Formula & Space group & System & Theory & Remark & Result & observed \\
\hline
CuP$_{2}$O$_{6}$ & C2/c & evaluated at temperature T = 300 K & r2SCAN & - & median mean free path (MFP) of heat-conducting phonons 3.5 nm; median relaxation time of heat-carrying phonons 2.1 ps & - \\
BaAlSi$_{5}$O$_{2}$N$_{7}$ & P1 & - & r2SCAN & - & root-mean-square displacement of Ba along one axis at 0 K 0.044 Å; root-mean-square displacement of Al along one axis at 0 K 0.042 Å; root-mean-square displacement of Si along one axis at 0 K 0.039 Å; root-mean-square displacement of O along one axis at 0 K 0.057 Å; root-mean-square displacement of N along one axis at 0 K 0.052 Å & - \\
La$_{4}$IrPd$_{2}$ intermetallic & C2/m & 193Ir Mössbauer spectrum & r2SCAN & - & Mössbauer quadrupole splitting of iridium -1.84 mm/s; electric field gradient (EFG) V$_{zz}$ at iridium nuclei -11.7 ×10²¹ V/m²; EFG asymmetry (Ir) 0.35 & - \\
2-MnP$_{4}$ & - & CB electrons & HSE06 with spin–orbit coupling & - & (PF/τ)_max (300 K, abs(S) ≥ 100 μV/K) 8.1 ×10¹⁰ W/(m K² s) & - \\
Cu(O$_{2}$)F$_{2}$ & C2/m & - & r²SCAN+rVV10 & - & EFG asymmetry (F) 0.55 & - \\
spinel Ag$_{2}$WO$_{4}$ & - & using the r²SCAN-relaxed structure & G0W0 from HSE06 & - & calculated lowest direct bandgap 4.34 eV & band gap 3.21 eV (powder, diffuse reflectance) \\
YCo$_{9}$Zn$_{2}$ intermetallic & P4/mbm & - & r²SCAN with spin–orbit coupling & - & anisotropy field 1.9 T & - \\
strontium iridium silver germanide SrIrAgGe & P4/nmm & - & r2SCAN & - & absolute value of the nuclear quadrupole coupling constant of iridium 327 MHz; position of the highest-frequency peak in the iridium NQR spectrum 164 MHz & - \\
NiAuGa intermetallic & C2/m & - & r2SCAN & - & electric field gradient (EFG) V$_{zz}$ at gold nuclei -18.1 ×10²¹ V/m²; EFG asymmetry (Au) 0.35 & - \\
sodium copper phosphide Na$_{2}$CuP & Cmcm & - & r²SCAN shifted to the HSE06 gap & - & index of refraction at 589 nm 3.10 & - \\
AgPdTeO6 & P-31c & - & HSE06 & - & max abs(m) in Ag atomic spheres 0.58 μ_B; max abs(m) in O atomic spheres 0.12 μ_B & - \\
Fe$_{6}$NiIr intermetallic & P4/mmm & 193Ir Mössbauer spectrum & r2SCAN & - & Mössbauer quadrupole splitting of iridium -0.40 mm/s; electric field gradient (EFG) V$_{zz}$ at iridium nuclei -2.58 ×10²¹ V/m²; EFG asymmetry (Ir) 0.00 & - \\
WPt2Cu & P4/mmm & - & r2SCAN & - & electric field gradient (EFG) V$_{zz}$ at tungsten nuclei 3.75 ×10²¹ V/m²; electric field gradient (EFG) V$_{zz}$ at platinum nuclei 1.84 ×10²¹ V/m²; EFG asymmetry (Pt) 0.00 & - \\
HgTe & P3221 & - & r²SCAN+rVV10 & - & electric field gradient (EFG) V$_{zz}$ at mercury nuclei -43.3 ×10²¹ V/m²; EFG asymmetry (Hg) 0.09; absolute value of the nuclear quadrupole coupling constant of mercury 405 MHz; position of the highest-frequency peak in the mercury NQR spectrum 203 MHz & - \\
tetragonal ZrO$_{2}$ & - & Na diffusing interstitially, q=+1 & HSE06 & With this defect the whole of the smaller supercell can distort from the tetragonal structure, and fall in r2SCAN by 0.2 eV & three-dimensional migration energy 2.54 eV & - \\
orthorhombic Zr$_{2}$WO$_{4}$(PO$_{4}$)$_{2}$ & - & C-for-O substitution, Wyckoff position 8d at (0.07, 0.35, 0.87) & r²SCAN with HSE06 band edges & - & ZPL for capture of a valence-band hole (initial charge state 0) 2.81 eV & - \\
Heusler InAg$_2$Ce & - & - & r2SCAN & - & energy above the ground-state hull 8 meV atom⁻¹ & - \\
silver gold selenide AgAuSe$_{2}$ & C2/m & - & r2SCAN & - & electric field gradient (EFG) V$_{zz}$ at gold nuclei 19.4 ×10²¹ V/m²; EFG asymmetry (Au) 0.41; absolute value of the nuclear quadrupole coupling constant of gold 256 MHz; position of the highest-frequency peak in the gold NQR spectrum 132 MHz & - \\
SrCa2Ir & Pnma & 193Ir Mössbauer spectrum & r2SCAN & - & Mössbauer quadrupole splitting of iridium 1.47 mm/s; electric field gradient (EFG) V$_{zz}$ at iridium nuclei 9.50 ×10²¹ V/m²; EFG asymmetry (Ir) 0.08 & - \\
Al0.9375Ga0.0625As0.375Sb0.625/Al0.625Ga0.375Sb on In0.9375Al0.0625As(001) & - & - & HSE06 with spin–orbit coupling & - & CBO (Al$_{0.625}$Ga$_{0.375}$Sb relative to Al$_{0.9375}$Ga$_{0.0625}$As$_{0.375}$Sb$_{0.625}$) 0.167 eV & - \\
PtCu2AuZn4 & Pmm2 & 197Au Mössbauer spectrum & r2SCAN & - & Mössbauer quadrupole splitting of gold -0.13 mm/s & - \\
ordered W$_{0.5}$Mo$_{0.5}$Se$_{2}$ & P$\bar{6}$m2 & Ni-for-W substitution & HSE06 & - & transition level ε(0/−) measured down from the CBM 0.60 eV & - \\
ordered Ba$_{1.5}$Sr$_{0.5}$Sn & Ibam & - & r²SCAN with spin–orbit coupling & The undoped crystal's own electrons and holes change the coefficient by 10 μV/K or more up to 10¹⁸ per cm³ at 300 K, up to 10¹⁹ at 600 K and up to 10²⁰ at 900 K, and the second set's often at heavier doping and lower temperature too. Those values hang on the gap, and on giving electrons and holes the same relaxation time. r2SCAN usually makes a gap too narrow & undoped Seebeck coefficient at 600 K in the density-of-states scattering model -42 uV/K; undoped Seebeck coefficient at 900 K in the density-of-states scattering model 3 uV/K & - \\
cesium silver magnesium fluoride Cs$_{2}$AgMgF$_{6}$ & P4/mmm & - & r²SCAN shifted to the HSE06 gap & - & direct absorption coefficient at 589 nm 35 per μm & - \\